Simulation summary

Q: What does AK13 give for Sb4Ta2O11 (space group P-1) (+3% biaxial strain in the (001) plane)?
A: The electron effective mass m* is 1.48 m_e.

Task: estimate the MVS result for Zn3InAlSe6 (space group R3) (+3% biaxial strain in the (0001) plane, other dimensions held).
Answer: harmonic mean of the directional hole effective masses 0.686 m_e

Task: estimate the PBEsol result for B2 RhFe.
Answer: elastic tensor component C12 191.8 GPa, elastic tensor component C44 124.9 GPa, largest atomic spin magnetic moment 3.104 μ_B, Poisson's ratio (Hill) 0.330, longitudinal sound speed in the polycrystalline material 5.817 km/s and polycrystalline transverse sound velocity 2.928 km/s
Experiment gives it an ordered moment of 3 μB (CsCl structure, for Fe, neutron scattering).

Q: What does PBEsol+SOC give for TaAu3 (space group Pmmn)?
A: The calculated E_gap is 0.00 eV.

Q: What does LDA give for UPt4B (space group P6/mmm) (remark: doubtful: it includes the strain energy of another functional's geometry)?
A: The formation energy from the elements is -0.42 eV/atom.

Task: estimate the HSE06 result for Cr3Cu (space group Cmmm).
Answer: formation energy from the elements 1.00 eV/atom

Q: What does r2SCAN give for YTiTa2O8 (space group I-4)?
A: The total magnetic moment per atom is 0.08 Bohr magnetons per atom.

Task: estimate the r2SCAN result for ordered In0.2Al0.8As0.8Sb0.2 (space group I-4m2).
Answer: elastic tensor component C13 50.23 GPa, elastic tensor component C33 101.1 GPa, elastic tensor component C44 48.76 GPa, Poisson's ratio (Hill) 0.263, H_V (empirical estimate) 5.764 GPa and longitudinal sound speed in the polycrystalline material 5.281 km/s

Task: estimate the PBEsol result for MoPdTe4 (space group P21/c).
Answer: V/N 23.5 Å^3/atom

Task: estimate the DD-r2SCANH result for C2H7N3O2 (space group P-1).
Answer: calculated E_gap 7.27 eV

Q: What does r2SCAN give for Mg2ZrAu (space group I4/mmm) (on the lattice of Mg2ZrCu)?
A: The mean distance to the closest neighbouring atom is 2.887 Å and the ⟨d_NN⟩ (Au site, 8-fold coordination) is 2.829 Å.

Q: What does LDA give for ZrHfSnSe6 (space group P3m1) (remark: doubtful: the gap is so narrow that the bands may be crossed or inverted)?
A: The calculated E_gap is 0.03 eV.

Q: What does LDA give for cadmium germanium phosphide chalcopyrite (+1.6% biaxial strain in the (110) plane)?
A: The median optical transition energy E_med is 3.280 eV.

Task: estimate the vdW-DF-cx result for Ti4MoIr3 (space group I4/mmm) (remark: without LO-TO splitting).
Answer: highest phonon wavenumber at q = 0 (without LO–TO splitting) 354 cm⁻¹

Q: What does RPA@r2SCAN give for Bi2S2Se (space group R-3m) (remark: doubtful: it includes the strain energy of another functional's geometry)?
A: The formation energy from the elements is -0.43 eV/atom.

Q: What does r2SCAN give for ZrTaNbSb (space group I4/mmm)?
A: The formation energy from the elements is -0.27 eV/atom.